DFT results

Within Boltzmann equation in PET-MAD, on a structure that the potential relaxed and DFT didn't, BaZrN2 (P4/nmm) (temperature: 300) is found to have a directionally averaged lattice contribution to the thermal conductivity at room temperature (MLFF + BTE) of 6.11 W m⁻¹ K⁻¹, a lattice thermal conductivity along the most conductive direction at room temperature from the Boltzmann transport equation with a machine-learned potential of 7.05 W m⁻¹ K⁻¹, a lattice contribution to the thermal conductivity at room temperature, minimized over direction (Boltzmann equation, ML interatomic potential) of 4.21 W m⁻¹ K⁻¹, a lattice thermal conductivity anisotropy ratio κ_max/κ_min at room temperature (BTE, machine-learned potential) of 1.67, a κL,avg (300 K, isotopically pure, BTE, MLIP) of 6.14 W m⁻¹ K⁻¹ and an average fractional linewidth Γ/ω at room temperature from the phonon BTE with an ML potential of 1.6 %.
In₆MoO₁₂ (R-3) (temperature: 300) was studied in Boltzmann equation in PET-MAD, on a structure that the potential relaxed and DFT didn't, where its directionally averaged lattice contribution to the thermal conductivity at room temperature (MLFF + BTE) equals 1.90 W m⁻¹ K⁻¹, its lattice thermal conductivity along the most conductive direction at room temperature from the Boltzmann transport equation with a machine-learned potential equals 2.38 W m⁻¹ K⁻¹, its lattice contribution to the thermal conductivity at room temperature, minimized over direction (Boltzmann equation, ML interatomic potential) equals 1.66 W m⁻¹ K⁻¹, its lattice thermal conductivity anisotropy ratio κ_max/κ_min at room temperature (BTE, machine-learned potential) equals 1.43, its κL,avg (300 K, isotopically pure, BTE, MLIP) equals 1.90 W m⁻¹ K⁻¹ and its average fractional linewidth Γ/ω at room temperature from the phonon BTE with an ML potential equals 6.8 %.
K₂SiP₂ (Ibam) (temperature: 300) was studied in Boltzmann equation in PET-MAD, on a structure that the potential relaxed and DFT didn't, where its directionally averaged lattice contribution to the thermal conductivity at room temperature (MLFF + BTE) equals 2.40 W m⁻¹ K⁻¹, its lattice thermal conductivity along the most conductive direction at room temperature from the Boltzmann transport equation with a machine-learned potential equals 4.48 W m⁻¹ K⁻¹, its lattice contribution to the thermal conductivity at room temperature, minimized over direction (Boltzmann equation, ML interatomic potential) equals 1.16 W m⁻¹ K⁻¹, its lattice thermal conductivity anisotropy ratio κ_max/κ_min at room temperature (BTE, machine-learned potential) equals 3.86, its κL,avg (300 K, isotopically pure, BTE, MLIP) equals 2.42 W m⁻¹ K⁻¹ and its average fractional linewidth Γ/ω at room temperature from the phonon BTE with an ML potential equals 2.3 %.
Within Boltzmann equation in PET-MAD, on a structure that the potential relaxed and DFT didn't, CaAl2S4 (I422) (temperature: 300) is found to have a directionally averaged lattice contribution to the thermal conductivity at room temperature (MLFF + BTE) of 2.47 W m⁻¹ K⁻¹, a lattice thermal conductivity along the most conductive direction at room temperature from the Boltzmann transport equation with a machine-learned potential of 5.16 W m⁻¹ K⁻¹, a lattice contribution to the thermal conductivity at room temperature, minimized over direction (Boltzmann equation, ML interatomic potential) of 1.12 W m⁻¹ K⁻¹, a lattice thermal conductivity anisotropy ratio κ_max/κ_min at room temperature (BTE, machine-learned potential) of 4.58, a κL,avg (300 K, isotopically pure, BTE, MLIP) of 2.48 W m⁻¹ K⁻¹ and an average fractional linewidth Γ/ω at room temperature from the phonon BTE with an ML potential of 3.5 %.
zircon-type LaPO₄ (temperature: 300) was studied in Boltzmann equation in PET-OMat, on a structure that the potential relaxed and DFT didn't, where its directionally averaged lattice contribution to the thermal conductivity at room temperature (MLFF + BTE) equals 8.32 W m⁻¹ K⁻¹, its lattice thermal conductivity along the most conductive direction at room temperature from the Boltzmann transport equation with a machine-learned potential equals 12.32 W m⁻¹ K⁻¹, its lattice contribution to the thermal conductivity at room temperature, minimized over direction (Boltzmann equation, ML interatomic potential) equals 6.32 W m⁻¹ K⁻¹, its lattice thermal conductivity anisotropy ratio κ_max/κ_min at room temperature (BTE, machine-learned potential) equals 1.95, its κL,avg (300 K, isotopically pure, BTE, MLIP) equals 8.35 W m⁻¹ K⁻¹ and its average fractional linewidth Γ/ω at room temperature from the phonon BTE with an ML potential equals 1.2 %. Experiment gives LaPO4 (P21/c) a thermal conductivity of 3.61 W/(m K) (polycrystal, 298 K, from thermal diffusivity).
V₂O₅ (C2/m) (temperature: 300) was studied in Boltzmann equation in PET-OMat, on a structure that the potential relaxed and DFT didn't, where its directionally averaged lattice contribution to the thermal conductivity at room temperature (MLFF + BTE) equals 3.06 W m⁻¹ K⁻¹, its lattice thermal conductivity along the most conductive direction at room temperature from the Boltzmann transport equation with a machine-learned potential equals 4.99 W m⁻¹ K⁻¹, its κL,avg (300 K, isotopically pure, BTE, MLIP) equals 3.06 W m⁻¹ K⁻¹, its average fractional linewidth Γ/ω at room temperature from the phonon BTE with an ML potential equals 4.2 %, its coherence (tunnelling) conductivity normalised to total κL at room temperature (BTE, MLIP force constants) equals 13 % and its relative weight of the four-phonon channel in the scattering of phonons that carry heat, from MLIP-based Boltzmann transport at room temperature equals 14 %. When V2O5 (Pmmn) is measured, the thermal conductivity is 4.4 W/(m K) (298 K).
RaPtF6 (R-3) (temperature: 300) was studied in Boltzmann equation in PET-MAD, on a structure that the potential relaxed and DFT didn't, where its directionally averaged lattice contribution to the thermal conductivity at room temperature (MLFF + BTE) equals 2.14 W m⁻¹ K⁻¹, its lattice thermal conductivity along the most conductive direction at room temperature from the Boltzmann transport equation with a machine-learned potential equals 3.34 W m⁻¹ K⁻¹, its lattice contribution to the thermal conductivity at room temperature, minimized over direction (Boltzmann equation, ML interatomic potential) equals 1.54 W m⁻¹ K⁻¹, its lattice thermal conductivity anisotropy ratio κ_max/κ_min at room temperature (BTE, machine-learned potential) equals 2.17, its κL,avg (300 K, isotopically pure, BTE, MLIP) equals 2.14 W m⁻¹ K⁻¹ and its average fractional linewidth Γ/ω at room temperature from the phonon BTE with an ML potential equals 3.3 %.
Li2PtO3 (C2/m) (temperature: 300, grain: 20) was studied in Boltzmann equation in PET-MAD (on a structure that the potential relaxed and DFT didn't), where its directionally averaged lattice contribution to the thermal conductivity at room temperature (MLFF + BTE) equals 3.60 W m⁻¹ K⁻¹, its lattice thermal conductivity along the most conductive direction at room temperature from the Boltzmann transport equation with a machine-learned potential equals 4.30 W m⁻¹ K⁻¹, its lattice contribution to the thermal conductivity at room temperature, minimized over direction (Boltzmann equation, ML interatomic potential) equals 2.50 W m⁻¹ K⁻¹, its lattice thermal conductivity anisotropy ratio κ_max/κ_min at room temperature (BTE, machine-learned potential) equals 1.71, its κL,avg (300 K, isotopically pure, BTE, MLIP) equals 3.60 W m⁻¹ K⁻¹ and its average fractional linewidth Γ/ω at room temperature from the phonon BTE with an ML potential equals 6.8 %.
Zn₂Pt₃O₈ (C2/m) (temperature: 300) was studied in Boltzmann equation in PET-MAD, on a structure that the potential relaxed and DFT didn't, where its directionally averaged lattice contribution to the thermal conductivity at room temperature (MLFF + BTE) equals 31.08 W m⁻¹ K⁻¹, its lattice thermal conductivity along the most conductive direction at room temperature from the Boltzmann transport equation with a machine-learned potential equals 44.68 W m⁻¹ K⁻¹, its lattice contribution to the thermal conductivity at room temperature, minimized over direction (Boltzmann equation, ML interatomic potential) equals 8.59 W m⁻¹ K⁻¹, its lattice thermal conductivity anisotropy ratio κ_max/κ_min at room temperature (BTE, machine-learned potential) equals 5.20, its κL,avg (300 K, isotopically pure, BTE, MLIP) equals 31.70 W m⁻¹ K⁻¹ and its average fractional linewidth Γ/ω at room temperature from the phonon BTE with an ML potential equals 0.8 %.
Within Boltzmann equation in PET-MAD, on a structure that the potential relaxed and DFT didn't, Na₂SrHgSb₂ (Pmc2₁) (temperature: 300) is found to have a directionally averaged lattice contribution to the thermal conductivity at room temperature (MLFF + BTE) of 0.39 W m⁻¹ K⁻¹, a lattice thermal conductivity along the most conductive direction at room temperature from the Boltzmann transport equation with a machine-learned potential of 0.47 W m⁻¹ K⁻¹, a lattice contribution to the thermal conductivity at room temperature, minimized over direction (Boltzmann equation, ML interatomic potential) of 0.32 W m⁻¹ K⁻¹, a lattice thermal conductivity anisotropy ratio κ_max/κ_min at room temperature (BTE, machine-learned potential) of 1.49, a κL,avg (300 K, isotopically pure, BTE, MLIP) of 0.39 W m⁻¹ K⁻¹ and an average fractional linewidth Γ/ω at room temperature from the phonon BTE with an ML potential of 7.1 %.
NaAgRh₂O₄ (P2/m) (temperature: 300) was studied in Boltzmann equation in PET-MAD (on a structure that the potential relaxed and DFT didn't), where its directionally averaged lattice contribution to the thermal conductivity at room temperature (MLFF + BTE) equals 7.50 W m⁻¹ K⁻¹, its lattice thermal conductivity along the most conductive direction at room temperature from the Boltzmann transport equation with a machine-learned potential equals 11.00 W m⁻¹ K⁻¹, its lattice contribution to the thermal conductivity at room temperature, minimized over direction (Boltzmann equation, ML interatomic potential) equals 2.20 W m⁻¹ K⁻¹, its lattice thermal conductivity anisotropy ratio κ_max/κ_min at room temperature (BTE, machine-learned potential) equals 5.04, its κL,avg (300 K, isotopically pure, BTE, MLIP) equals 7.50 W m⁻¹ K⁻¹ and its average fractional linewidth Γ/ω at room temperature from the phonon BTE with an ML potential equals 1.8 %.
SrGeS₃ (P2₁/c) (temperature: 300) was studied in Boltzmann equation in PET-MAD, on a structure that the potential relaxed and DFT didn't, where its directionally averaged lattice contribution to the thermal conductivity at room temperature (MLFF + BTE) equals 0.52 W m⁻¹ K⁻¹, its lattice thermal conductivity along the most conductive direction at room temperature from the Boltzmann transport equation with a machine-learned potential equals 0.65 W m⁻¹ K⁻¹, its lattice contribution to the thermal conductivity at room temperature, minimized over direction (Boltzmann equation, ML interatomic potential) equals 0.35 W m⁻¹ K⁻¹, its lattice thermal conductivity anisotropy ratio κ_max/κ_min at room temperature (BTE, machine-learned potential) equals 1.86, its κL,avg (300 K, isotopically pure, BTE, MLIP) equals 0.53 W m⁻¹ K⁻¹ and its average fractional linewidth Γ/ω at room temperature from the phonon BTE with an ML potential equals 6.0 %.